Computed values

Ba₂CdTeO₆ [R3̄], biaxial ε_∥ = +1.2%, (0001) plane; r2SCAN; V/N 15 A^3/atom
Li₂AgAuS₂ [C2/m]; PBEsol; average high-frequency dielectric constant 6.416; n_∞ (orientational average) 2.533
CsAlSe₃ [Cc], biaxial ε_∥ = -0.8%, (001) plane; HSE06 (remark: doubtful: two programs disagree under PBEsol); V/N 35 A^3/atom
TiTaMoIr [F4̄3m]; PBEsol; density of states within about 0.2 eV of the Fermi energy 0.302 states/eV per atom; avg. Fermi velocity v_F 4.825 10⁵ m/s; Hill shear modulus 122.7 GPa; modulus of elasticity (Hill average) 317.0 GPa; elastic stiffness constant C11 467.8 GPa; elastic stiffness constant C12 146.5 GPa
Au₂SnSb [R3̄m], +1.5% biaxial strain in (112̄0), no Poisson relaxation; r2SCAN; density of states within about 0.2 eV of the Fermi energy 0.465 states/eV per atom; avg. Fermi velocity v_F 10.08 10⁵ m/s; ΔE vs. the undeformed cell 5.640 meV/atom; avg. in-plane stress (+ = tension) 2.483 GPa
Ti₃TaGa₂C₂ [P3m1]; r2SCAN; enthalpy of formation -0.8 eV per atom
Sc₃HfZr₂Ni₆ [C2/m], biaxial ε_∥ = +1%, (001) plane; PBEsol; V/N 16 A^3/atom
RuRhSn4 [I422]; HSE06; maximum zone-centre phonon frequency ω_max of the modelled cell 241.3 1/cm
Zr2N2O [I4/mmm]; PBEsol on HSE06 bands with spin–orbit coupling; one-third of the trace of the electron mobility tensor at 300 K 188.2 cm²/(V s); electron mobility perpendicular to the c axis at 300 K 281.3 cm²/(V s); c-axis electron mobility at 300 K 1.982 cm²/(V s); average electron mobility in the strained plane at 300 K 281.3 cm²/(V s); μ_e at 300 K (⊥ strained plane) 1.982 cm²/(V s); hole mobility μ_h at 300 K (averaged over directions) 72.09 cm²/(V s)
SiSeH2 [Cm]; LDA (remark: doubtful: the cell may not be fully relaxed; without LO-TO splitting); highest optical phonon frequency at Γ 4008 1/cm
4H-SnS₂; r2SCAN+rVV10; computed band gap E_g 1.6 eV; vs observed: band gap = 2.22 eV (4-layer polytype, optical absorption)
Ba2Sc2O5 [C2/m]; SevenNet-l3i5 (machine-learned potential) (remark: without LO-TO splitting); highest optical phonon frequency at Γ 591 1/cm
Ba2Cu3O5 [Cmmm]; PBEsol; lowest q = 0 optical phonon frequency ν_opt (minus sign if imaginary) 52.79 1/cm
LaYIr₂B₂N₂ [P4mm]; HSE12s; computed band gap E_g 0.0 eV
MnPt₂Ga [Fm3̄m]; PBEsol+DMFT; max. long-lived d moment (PM state) 3.865 Bohr magnetons; instantaneous d-shell moment (maximum over sites) 3.971 Bohr magnetons
La₂ScSn₂ [Immm]; HSE06; density of states within about 0.2 eV of the Fermi energy 0.606 states/eV per atom
TiMoCu [P4/nmm], biaxial ε_∥ = +0.75%, (100) plane; r2SCAN; electron-phonon coupling strength λ 0.264; electronic mean free path at T = 300 K 9.812 nm
CaHfO₃ [R3̄]; r2SCAN+D3(BJ)-ATM; average high-frequency dielectric constant 3.694; n_∞ (orientational average) 1.922; Δn (n_e − n_o) -0.106
CaLa2Zn3 [P4/mmm]; SevenNet-0 (machine-learned potential); Hill shear modulus 16.30 GPa; modulus of elasticity (Hill average) 43.39 GPa; elastic stiffness constant C11 61.23 GPa; elastic stiffness constant C12 35.15 GPa; elastic stiffness constant C13 32.52 GPa; elastic stiffness constant C33 61.57 GPa
Sr₂Ca₄Te₅Se [C2/m]; PBEsol; computed band gap E_g 1.4 eV
Mg3BeS2Se2 [R3m]; HSEsol; computed direct gap E_g,dir 3.460 eV
AgCd₂InS₄ [I4̄2m], under 3 GPa; evGW0@PBEsol; computed direct gap E_g,dir 1.656 eV
CdGa₄P₄S [R3m]; RS-DDH; computed direct gap E_g,dir 2.249 eV
SrPtZnSi₂ [F222]; PBEsol; V/N 18 A^3/atom